rhombohedral Rh [R-3m, #166] (at 1.5 gigapascals) was studied in GFN1-xTB (tight binding), where its volume equals 14 Å^3/atom. Measurements on Rh (Fm-3m) at ambient pressure find a volume of 13.75 Å³/atom (diffraction). Within DFT-PBEsol, tetragonal InMgPbSn [P4mm, #99] is found to have a c33 of 55.19 GPa, a c44 of 14.87 GPa, a Poisson's ratio from the Hill-averaged bulk and shear moduli of 0.384, a longitudinal wave speed c_L in a polycrystal of 2.855 km s⁻¹, a polycrystalline shear wave velocity of 1.240 km s⁻¹ and a Debye temperature derived from elastic moduli of 140.9 K. Within MACE-MPA-0 (machine-learned potential), orthorhombic Pt5Zn3 [Cmmm, #65] is found to have a min. optical phonon freq. at Γ (imag. as negative) of 50.02 cm-1. An ultrathin sheet of I3Y (using the NpI3 cell parameters) was studied in PBEsol+SOC, where its ionization potential (IP) equals 5.6 eV.